Simulation summary

[rev-vdW-DF2] Mn2AsCl (space group P4mm), +1.2% biaxial strain in the (001) plane: unit-cell parameter a = 3.949 angstrom, cell parameter along the c axis = 5.250 angstrom, ρ_calc = 4.466 g/cm^3, avg. NN distance r_NN = 2.433 angstrom, min. As–1NN distance = 2.458 angstrom, distance from As to its farthest first-shell neighbor = 2.458 angstrom
[HSE06@PBE] Ta2O5 (space group Pmm2): calculated smallest direct gap = 4.467 eV [observed: Ta2O5 (Amm2): band gap 4.0 eV (powder, diffuse reflectance)]
[PET-OMAD-S (machine-learned potential)] gallium antimonide-I: mean atomic volume = 28.5 Å^3/atom
[DFT-PBEsol] tetragonal CaIn2Si2 (space group P4mm, tetragonal): enthalpy of formation = 0.04 eV/atom
[DFT-PBEsol] monoclinic In4PAs2Sb (space group Pm, monoclinic), -0.75% biaxial strain in the (001) plane: E(ε) − E(0) = 1.214 meV/atom, average in-plane normal stress (+ tensile, − compressive) = -0.864 GPa
[MACE-MPA-0 (machine-learned potential)] orthorhombic SiGe (space group Iba2, orthorhombic), +3.6% biaxial strain in the (001) plane: E(ε) − E(0) = 20.70 meV/atom, average in-plane normal stress (+ tensile, − compressive) = 4.415 GPa
[DFT-PBEsol] AsSbSTe2, sheet (remark: doubtful): ionization potential = 5.76 eV
[PET-MAD-S 1.6 (machine-learned potential)] orthorhombic PdNiGeSi (space group Pmc2_1, orthorhombic), +2% biaxial strain in the (001) plane: mean atomic volume = 14.3 Å^3/atom
[revPBE] PdFe (space group P-6m2), on the lattice of CoFe: net magnetic moment μ = 1.24 μ_B/atom [observed: unstrained Fe0.5Pd0.5 (alloy, Fm-3m): saturation moment per atom 1.604 μB]
[PBE+D3(BJ)] trigonal Mo4S7Se (space group P3m1, trigonal), at 2 GPa: unit-cell parameter a = 3.145 angstrom, cell parameter along the c axis = 23.77 angstrom, ρ_calc = 5.604 g/cm^3, avg. NN distance r_NN = 2.403 angstrom, min. Mo–1NN distance = 2.386 angstrom, distance from Mo to its farthest first-shell neighbor = 2.509 angstrom
[PBE+D3(BJ)] orthorhombic AlB3N2P2 (space group Pmm2, orthorhombic): enthalpy of formation = -0.18 eV/atom
[DFT-PBE] SnGe9 (space group R3m) (remark: doubtful: it includes the strain energy of another functional's geometry): enthalpy of formation = 0.04 eV/atom